Compound  Space group  Method  Remark  Result  measured
CsRbMo3Tc3Sb3Se3  P21/m, monoclinic  HSE06  -  theoretical minimum vertical gap between the valence and conduction bands 0.63 eV  -
Li2MgHfO4  P-4m2, tetragonal  HSE06  -  theoretical minimum vertical gap between the valence and conduction bands 5.58 eV  -
LiBiGa6O12  R-3, rhombohedral  HSE06  -  theoretical minimum vertical gap between the valence and conduction bands 2.89 eV; theoretical E_g (with SOC) 2.80 eV  -
gadolinium pyrogermanate  P41212, tetragonal  HSE06  -  theoretical minimum vertical gap between the valence and conduction bands 5.69 eV; theoretical E_g (with SOC) 5.68 eV; D_calc 6.36 g/cm^3; decomposition energy (negative if stable) -40 meV/atom  Gd2Ge2O7 (phase not stated): density 6.7 g/cm³
chalcopyrite BeSiAs2  -  HSE06  -  theoretical minimum vertical gap between the valence and conduction bands 1.66 eV  -
RbLiO  I41/acd  HSE06  -  theoretical minimum vertical gap between the valence and conduction bands 3.74 eV; theoretical E_g (with SOC) 3.73 eV; D_calc 3.61 g/cm^3; decomposition energy (negative if stable) -3 meV/atom  -
lead hafnate  R3c, rhombohedral  HSE06  -  theoretical minimum vertical gap between the valence and conduction bands 4.06 eV; theoretical E_g (with SOC) 3.75 eV  PbHfO3 (perovskite, Pbam): band gap 3.4 eV (optical measurement)
Tm3AlO6  P21/c, monoclinic  HSE06  4f levels left out  theoretical minimum vertical gap between the valence and conduction bands 6.92 eV; theoretical E_g (with SOC) 6.88 eV  -
ZrSnO4  Cmmm, orthorhombic  HSE06  -  theoretical minimum vertical gap between the valence and conduction bands 3.89 eV  -
SrCa2GeI2  C2/m  HSE06  -  theoretical minimum vertical gap between the valence and conduction bands 1.31 eV  -
Na6SeS5  P321, trigonal  HSE06  -  theoretical minimum vertical gap between the valence and conduction bands 2.14 eV; theoretical E_g (with SOC) 2.09 eV  -
Zn2Be5O7  C2, monoclinic  HSE06  -  theoretical minimum vertical gap between the valence and conduction bands 5.97 eV  -